## Zr3Zn2In in P4/mmm
r2SCAN results
shear modulus of elasticity: 38.9 GPa
tensile modulus: 104 GPa
Poisson's ratio: 0.34
ρ_calc: 7.36 g/cm3
incompressibility K: 106 GPa
universal elastic anisotropy index: 3.4

## AgCuNiF6 in P-31c
r²SCAN+U results
shear modulus of elasticity: 19.8 GPa
tensile modulus: 54.4 GPa
Poisson's ratio: 0.37
ρ_calc: 4.98 g/cm3
incompressibility K: 64.4 GPa
universal elastic anisotropy index: 0.63

## tetragonal LaBiTe in P4/nmm, tetragonal
r²SCAN+rVV10 results
shear modulus of elasticity: 32.3 GPa
tensile modulus: 81.5 GPa
Poisson's ratio: 0.26
ρ_calc: 8.09 g/cm3
incompressibility K: 56.0 GPa
universal elastic anisotropy index: 0.79

## trigonal Pb₃Zn₃WO₆(PO₄)₂ in P321, trigonal
r2SCAN results
shear modulus of elasticity: 31.5 GPa
tensile modulus: 84.1 GPa
Poisson's ratio: 0.33
ρ_calc: 6.76 g/cm3
incompressibility K: 84.2 GPa
universal elastic anisotropy index: 0.03

## Sc2NiAg in Fm-3m
r2SCAN results
shear modulus of elasticity: 33.3 GPa
tensile modulus: 90.0 GPa
Poisson's ratio: 0.35
ρ_calc: 5.99 g/cm3
incompressibility K: 102 GPa
universal elastic anisotropy index: 0.01

## La4Ga2N in C2/m
r2SCAN results
shear modulus of elasticity: 24.7 GPa
tensile modulus: 64.0 GPa
Poisson's ratio: 0.30
ρ_calc: 6.32 g/cm3
incompressibility K: 51.7 GPa
universal elastic anisotropy index: 0.81

## cubic HfFe₄Ga in F-43m, cubic
r2SCAN results
shear modulus of elasticity: 66.9 GPa
tensile modulus: 167 GPa
Poisson's ratio: 0.25
ρ_calc: 9.67 g/cm3
incompressibility K: 109 GPa
universal elastic anisotropy index: 0.71

## rhombohedral AgZn₂Al in R3m, rhombohedral
r2SCAN results
shear modulus of elasticity: 24.4 GPa
tensile modulus: 67.4 GPa
Poisson's ratio: 0.38
ρ_calc: 7.11 g/cm3
incompressibility K: 94.0 GPa
universal elastic anisotropy index: 3.1

## tetragonal Pd₅InSi in P4/mmm, tetragonal
r2SCAN results
shear modulus of elasticity: 58.5 GPa
tensile modulus: 157 GPa
Poisson's ratio: 0.34
ρ_calc: 10.2 g/cm3
incompressibility K: 168 GPa
universal elastic anisotropy index: 0.50

## orthorhombic Fe₂Co₃Si in Cmmm, orthorhombic
r2SCAN results
shear modulus of elasticity: 118 GPa
tensile modulus: 298 GPa
Poisson's ratio: 0.26
ρ_calc: 7.85 g/cm3
incompressibility K: 208 GPa
universal elastic anisotropy index: 0.49

## cubic LaAu₃ in Fm-3m, cubic
r2SCAN results
shear modulus of elasticity: 2.7 GPa
tensile modulus: 8.0 GPa
Poisson's ratio: 0.49
ρ_calc: 13.5 g/cm3
incompressibility K: 90.8 GPa
universal elastic anisotropy index: 4.6

## cubic Eu₂RuH₆ in Fm-3m, cubic
r2SCAN results
shear modulus of elasticity: 33.4 GPa
tensile modulus: 83.7 GPa
Poisson's ratio: 0.25
ρ_calc: 6.55 g/cm3
incompressibility K: 56.5 GPa
universal elastic anisotropy index: 0.13

## orthorhombic TaRhTe₄ in Pmn2₁, orthorhombic
r²SCAN+rVV10 results
shear modulus of elasticity: 18.6 GPa
tensile modulus: 48.0 GPa
Poisson's ratio: 0.29
ρ_calc: 8.27 g/cm3
incompressibility K: 31.9 GPa
universal elastic anisotropy index: 4.2

## hexagonal Mo₂Mn₃Fe in P6₃/mmc, hexagonal
r2SCAN results
shear modulus of elasticity: 108 GPa
tensile modulus: 264 GPa
Poisson's ratio: 0.23
ρ_calc: 8.86 g/cm3
incompressibility K: 160 GPa
universal elastic anisotropy index: 0.04

## hexagonal Zr₆MnIn₂ in P-62m, hexagonal
r2SCAN results
shear modulus of elasticity: 42.2 GPa
tensile modulus: 109 GPa
Poisson's ratio: 0.29
ρ_calc: 6.93 g/cm3
incompressibility K: 88.2 GPa
universal elastic anisotropy index: 0.15

## tetragonal La₄S₇ in I-42m, tetragonal
r2SCAN results
shear modulus of elasticity: 39.7 GPa
tensile modulus: 102 GPa
Poisson's ratio: 0.28
ρ_calc: 4.80 g/cm3
incompressibility K: 78.4 GPa
universal elastic anisotropy index: 0.08

## rhombohedral MgCr₂SnSe₆ in R3, rhombohedral
r2SCAN results
shear modulus of elasticity: 37.9 GPa
tensile modulus: 96.6 GPa
Poisson's ratio: 0.28
ρ_calc: 5.40 g/cm3
incompressibility K: 71.5 GPa
universal elastic anisotropy index: 0.13

## triclinic Ag₂CuAuF₆ in P-1, triclinic
r2SCAN results
shear modulus of elasticity: 14.0 GPa
tensile modulus: 38.8 GPa
Poisson's ratio: 0.38
ρ_calc: 7.21 g/cm3
incompressibility K: 50.7 GPa
universal elastic anisotropy index: 3.6

## triclinic Sr₅W₂N₇ in P-1, triclinic
r2SCAN results
shear modulus of elasticity: 35.2 GPa
tensile modulus: 91.2 GPa
Poisson's ratio: 0.30
ρ_calc: 5.94 g/cm3
incompressibility K: 71.5 GPa
universal elastic anisotropy index: 0.58

## Zr10CoSb5 in I422
r2SCAN results
shear modulus of elasticity: 60.6 GPa
tensile modulus: 155 GPa
Poisson's ratio: 0.28
ρ_calc: 7.59 g/cm3
incompressibility K: 117 GPa
universal elastic anisotropy index: 0.35

## orthorhombic Sr₂PtO₄ in Pbam, orthorhombic
r2SCAN results
shear modulus of elasticity: 49.9 GPa
tensile modulus: 130 GPa
Poisson's ratio: 0.31
ρ_calc: 7.22 g/cm3
incompressibility K: 111 GPa
universal elastic anisotropy index: 0.65

## cubic TiCoPtZn in F-43m, cubic
r2SCAN results
shear modulus of elasticity: 73.8 GPa
tensile modulus: 195 GPa
Poisson's ratio: 0.32
ρ_calc: 11.1 g/cm3
incompressibility K: 184 GPa
universal elastic anisotropy index: 1.5

## orthorhombic RhCuZnGa in Pmmm, orthorhombic
r2SCAN results
shear modulus of elasticity: 40.8 GPa
tensile modulus: 113 GPa
Poisson's ratio: 0.39
ρ_calc: 9.53 g/cm3
incompressibility K: 167 GPa
universal elastic anisotropy index: 9.5

## Pd(NO3)2·2H2O in P21/c
r²SCAN+rVV10 results
shear modulus of elasticity: 12.1 GPa
tensile modulus: 31.6 GPa
Poisson's ratio: 0.31
ρ_calc: 3.03 g/cm3
incompressibility K: 24.5 GPa
universal elastic anisotropy index: 2.7

## Cs2Mg3SnAs4 in Cm
r²SCAN+rVV10 results
shear modulus of elasticity: 21.4 GPa
tensile modulus: 53.2 GPa
Poisson's ratio: 0.24
ρ_calc: 4.23 g/cm3
incompressibility K: 34.1 GPa
universal elastic anisotropy index: 0.49

## Mg4NbPd5 in P4/mmm
r2SCAN results
shear modulus of elasticity: 54.9 GPa
tensile modulus: 143 GPa
Poisson's ratio: 0.30
ρ_calc: 7.63 g/cm3
incompressibility K: 119 GPa
universal elastic anisotropy index: 0.76

## tetragonal Sr₅Tl₃ in I4/mcm, tetragonal
r2SCAN results
shear modulus of elasticity: 11.3 GPa
tensile modulus: 29.1 GPa
Poisson's ratio: 0.29
ρ_calc: 5.55 g/cm3
incompressibility K: 22.4 GPa
universal elastic anisotropy index: 1.2

## NaNiH3 in Pm-3m
r2SCAN results
shear modulus of elasticity: 66.0 GPa
tensile modulus: 155 GPa
Poisson's ratio: 0.17
ρ_calc: 3.60 g/cm3
incompressibility K: 78.5 GPa
universal elastic anisotropy index: 0.00
experimental value: bulk modulus 69.9 GPa (powder, 295 K, in situ synchrotron XRD on decompression)

## SrAg2GaAl in Imm2
r2SCAN results
shear modulus of elasticity: 19.5 GPa
tensile modulus: 53.1 GPa
Poisson's ratio: 0.36
ρ_calc: 6.00 g/cm3
incompressibility K: 62.0 GPa
universal elastic anisotropy index: 1.1

## tetragonal YCoNiP₂ in I-4m2, tetragonal
r2SCAN results
shear modulus of elasticity: 99.1 GPa
tensile modulus: 244 GPa
Poisson's ratio: 0.23
ρ_calc: 6.43 g/cm3
incompressibility K: 152 GPa
universal elastic anisotropy index: 0.29

## rhombohedral Y₄P₂Se in R-3m, rhombohedral
r²SCAN+rVV10 results
shear modulus of elasticity: 41.7 GPa
tensile modulus: 105 GPa
Poisson's ratio: 0.26
ρ_calc: 4.68 g/cm3
incompressibility K: 71.9 GPa
universal elastic anisotropy index: 0.67

## CsCl-type AuZn
r2SCAN results
shear modulus of elasticity: 22.6 GPa
tensile modulus: 64.2 GPa
Poisson's ratio: 0.42
ρ_calc: 14 g/cm3
incompressibility K: 137 GPa
universal elastic anisotropy index: 9.6
experimental value: bulk modulus 122 GPa (neutron scattering in a pressure cell)